{"formula": "KNa2Cl3", "sg": "#71", "xc": "SevenNet-l3i5 (machine-learned potential)", "ΔE_f [eV per atom]": -1.88}
{"formula": "TaAlW5Mo", "sg": "#160", "xc": "LAK", "remark": "doubtful: it includes the strain energy of another functional's geometry", "ΔE_f [eV per atom]": 0.03}
{"formula": "Pb2SSe", "sg": "#129", "xc": "rev-vdW-DF2", "ΔE_f [eV per atom]": -0.61}
{"formula": "alpha-SnO", "xc": "r2SCAN+rVV10", "ΔE_f [eV per atom]": -1.45, "experiment": "formation enthalpy -285.8 kJ/mol, or -1.481 eV/atom (298 K, Barin thermochemical tables)"}
{"formula": "HfTiGe2", "sg": "#38", "xc": "MACE-MPA-0 (machine-learned potential)", "remark": "doubtful", "ΔE_f [eV per atom]": -0.46}
{"formula": "B4N3P", "sg": "Amm2", "xc": "LDA+SOC", "remark": "doubtful: it includes the strain energy of another functional's geometry", "ΔE_f [eV per atom]": -0.68}
{"formula": "SbTaH8", "sg": "Pmmm", "xc": "r2SCAN", "remark": "doubtful: it includes the strain energy of another functional's geometry", "ΔE_f [eV per atom]": 0.34}
{"formula": "Cd5Hg2S7", "sg": "R3m", "xc": "PBEsol", "ΔE_f [eV per atom]": -0.49}